DFT results

Q: What does r2SCAN+D3(BJ)-ATM give for Na₂HOCl [P2₁/m]?
A: The low-frequency dielectric constant is 5.9.

Task: estimate the r2SCAN result for CsBa2TaO5 [Immm] (remark: doubtful: two programs disagree under PBEsol).
Answer: low-frequency dielectric constant 61.4

Task: estimate the PBEsol result for Ca3Zn3BiAs2H3 [R3] (on the lattice of Ca3Zn3BiSb2H3) (remark: doubtful).
Answer: low-frequency dielectric constant 29.6

Q: What does r2SCAN give for Ba₃Sr₃Se₂Te₄ [C2]?
A: The low-frequency dielectric constant is 14.0.

Q: What does r2SCAN give for Ga₂TeS₂ [I4₁md]?
A: The low-frequency dielectric constant is 8.4.

Q: What does r2SCAN give for CdZn₃Te₄ [Pm] (on the lattice of MgZn3Te4)?
A: The low-frequency dielectric constant is 10.2.

Q: What does PBEsol give for half-Heusler TaPtGa (remark: doubtful)?
A: The low-frequency dielectric constant is 25.9.

Q: What does PBEsol give for GaSbO₄ [F4̄3m]?
A: The low-frequency dielectric constant is 6.8.

Task: estimate the r2SCAN result for Sr₂ScTaO₆ [R3̄].
Answer: low-frequency dielectric constant 40.2

Task: estimate the PBEsol result for Li₂YScSeS₃ [Pm].
Answer: low-frequency dielectric constant 20.3

Q: What does r2SCAN give for ZnYGaSe₂STe [P1] (remark: doubtful: it relaxed to a cell whose proportions differ from the given one's by over 8%)?
A: The low-frequency dielectric constant is 13.4.

Q: What does r2SCAN+D3(BJ)-ATM give for SrCdH2O2F2 [Pm]?
A: The low-frequency dielectric constant is 7.7.

Experimentally, CaO (Fm-3m) has a static permittivity of 11.1 (infrared dielectric response).
Task: estimate the r2SCAN result for CaO [Pm3̄m].
Answer: low-frequency dielectric constant 51.6

Q: What does PBEsol give for K₂ThCu₂S₄ [C2/m] (+1% biaxial strain in the (100) plane) (remark: doubtful)?
A: The low-frequency dielectric constant is 11.9.

Task: estimate the PBEsol result for AlIn₂AuO₆ [P1̄].
Answer: low-frequency dielectric constant 16.8

Task: estimate the r2SCAN result for CsH [P63/mmc].
Answer: low-frequency dielectric constant 7.3